{"compound": "GaAl3P2Sb2", "space_group": "P-4m2, tetragonal", "system": "(001) plane strained biaxially by +1%", "method": "PBE", "m_e* [m0]": 0.14}
{"compound": "AgCu", "space_group": "P4/mmm", "system": "-3% uniaxial strain along [001]", "method": "EAM (force field)", "volume [A^3/atom]": 14.5}
{"compound": "VN", "space_group": "P63/mmc, hexagonal", "experiment": "VN (Fm-3m): volume 8.82 Å³/atom (293 K, diffraction)", "method": "PBEsol", "volume [A^3/atom]": 8.4}
{"compound": "EuReSbBi", "space_group": "I4/mmm, tetragonal", "method": "PBE", "maximum site-projected spin moment [μ_B]": 6.658}
{"compound": "1T-PdTe2", "system": "-2% [1-100] uniaxial strain", "method": "PBEsol", "mean transverse strain ε_trans [%]": 0.752}
{"compound": "Ge2C3", "space_group": "R3m, rhombohedral", "system": "(0001) plane strained biaxially by -1.5%", "method": "rev-vdW-DF2", "density of states within about 0.2 eV of the Fermi energy [states/eV per atom]": 0.121, "strain-induced change in total energy [meV per atom]": 6.561, "average in-plane stress (tensile positive) [GPa]": -6.166}
{"compound": "MnO", "space_group": "I-4m2, tetragonal", "experiment": "MnO (Fm-3m): volume 10.97 Å³/atom (diffraction)", "method": "PBEsol", "volume [A^3/atom]": 12.0}
{"compound": "ZnS", "space_group": "P63mc", "system": "on the lattice of ZnSe", "experiment": "unstrained ZnS (phase not stated): band gap 3.66 eV (300 K, direct)", "method": "PBE0@PBE", "computed bandgap energy [eV]": 3.17}